DFT results

tetragonal ordered Ga₀.₅Al₀.₅P (space group P-4m2) (+1.5% uniaxial strain along [100]) was studied in LDA, where its V/N equals 20.2 Å^3/atom.
trigonal CGe₂Si₂Sn (space group P3m1) was studied in rev-vdW-DF2, where its V/N equals 18.4 Å^3/atom.
MgCdS2 (space group P3m1) was studied in PBEsol, where its V/N equals 23.7 Å^3/atom.
Within MACE-MPA-0 (machine-learned potential), cubic FeMn (space group Pm-3m) (+1.5% uniaxial strain along [111]) is found to have a V/N of 11.3 Å^3/atom.
orthorhombic N₈Nb₇Zr (space group Cmmm) was studied in WC, where its V/N equals 10.8 Å^3/atom.
Zr2Si3C3Sn2 (space group R3m) was studied in LDA, where its V/N equals 15.9 Å^3/atom.
Within rigid-ion Morse (force field), rhombohedral ordered Mg₀.₅Zn₀.₅O (space group R-3m) (-1.6% biaxial strain in the (0001) plane) is found to have a V/N of 9.1 Å^3/atom.
cubic BaCaO₆Ti₂ (space group Fm-3m) (+1.5% biaxial strain in the (111) plane) was studied in r²SCAN+SOC, where its V/N equals 12.4 Å^3/atom.
Within MACE-MPA-0+D3(BJ) (machine-learned potential), Li2TaNbO6 (space group R3) is found to have a V/N of 10.7 Å^3/atom.
Within PBEsol, tetragonal CuLaOS (space group P4/nmm) (+2% biaxial strain in the (001) plane) is found to have a V/N of 16.5 Å^3/atom. Experimentally, unstrained CuLaOS (P4/nmm) has a volume of 17.00 Å³/atom (diffraction).
tetragonal InNi₂Sn (space group P4mm) (at 4 GPa) was studied in vdW-DF, where its V/N equals 17.1 Å^3/atom.
Within PBEsol, TiMnGa2 (space group Cmmm) (+1.5% biaxial strain in the (001) plane) is found to have a V/N of 14.3 Å^3/atom.
Within PET-MAD-S 1.6 (machine-learned potential), rhombohedral ordered In₀.₈Ga₀.₂Bi (space group R3m) is found to have a V/N of 37.1 Å^3/atom.
Within PBE, trigonal Ge₃SSe₂ (space group P-3m1) (at 3 GPa) is found to have a V/N of 20.9 Å^3/atom.
orthorhombic ordered Sn₁.₅Ge₀.₅Pb (space group Imm2) was studied in PET-MAD-S 1.6 (machine-learned potential), where its V/N equals 35.4 Å^3/atom.
Within PET-OMat-S (machine-learned potential), tetragonal CHfNZr (space group P4/mmm) is found to have a V/N of 12.3 Å^3/atom.
Within PET-MAD-S 1.6 (machine-learned potential), tetragonal ordered Ga₀.₅Sc₀.₅N (space group P4/mmm) is found to have a V/N of 10.5 Å^3/atom.
monoclinic AlAs₂Ga₃P₂ (space group Cm) (-1.5% uniaxial strain along [001]) was studied in PBE+D3(BJ), where its V/N equals 21.6 Å^3/atom.
orthorhombic MgO₄SnZn (space group Imma) (+0.8% biaxial strain in the (001) plane) was studied in SevenNet-l3i5 (machine-learned potential), where its V/N equals 11.9 Å^3/atom.
Within SevenNet-l3i5 (machine-learned potential), orthorhombic Cu₃Sn (space group Pmmn) is found to have a V/N of 14.4 Å^3/atom. In the lab, it shows a volume of 14.05 Å³/atom (diffraction).
hexagonal C₆Li (space group P6/mmm) (+3% biaxial strain in the (0001) plane) was studied in rSCAN, where its V/N equals 8.8 Å^3/atom.
rhombohedral LaNi₃ (space group R-3m) (-0.5% biaxial strain in the (0001) plane) was studied in CHGNet 0.3.0 (machine-learned potential), where its V/N equals 15.3 Å^3/atom. In the lab, unstrained LaNi3 (R-3m) shows a volume of 15.56 Å³/atom (diffraction).
R8 Si was studied in PET-OMat-S (machine-learned potential), where its V/N equals 18.2 Å^3/atom. Experimentally, Si (Fd-3m) has a volume of 20.02 Å³/atom (diffraction).
Within rev-vdW-DF2, tetragonal GeMnPt (space group P4₂/mmc) is found to have a V/N of 17.6 Å^3/atom.
Ti3MoSi3Ge (space group Pm) (+1% biaxial strain in the (001) plane) was studied in PBEsol, where its V/N equals 14.8 Å^3/atom.
Within PBEsol, CaCu5-type SrCu5 (space group P6/mmm) is found to have a V/N of 15.3 Å^3/atom. When SrCu5 (P6/mmm) is measured, the volume is 16.21 Å³/atom (diffraction).
trigonal Cu₃MgO₄ (space group P3m1) was studied in PET-OMat-S (machine-learned potential), where its V/N equals 11.8 Å^3/atom.
Sr4SbNbO8 (space group C2/m) was studied in PBE, where its V/N equals 16.1 Å^3/atom.
monoclinic C₆Nb₂SrTa (space group Cm) (-2.4% biaxial strain in the (010) plane) was studied in PET-MAD-S 1.6 (machine-learned potential), where its V/N equals 12.2 Å^3/atom.
cubic AuNi₂Pb (space group Fm-3m) was studied in BLYP, where its V/N equals 17.1 Å^3/atom.
Within MACE-MPA-0 (machine-learned potential), monoclinic CdHgMg₂Te₄ (space group Cm) is found to have a V/N of 35.8 Å^3/atom.
Within PBEsol, trigonal CdMg₃Te₆Zn₂ (space group P3m1) is found to have a V/N of 31.7 Å^3/atom.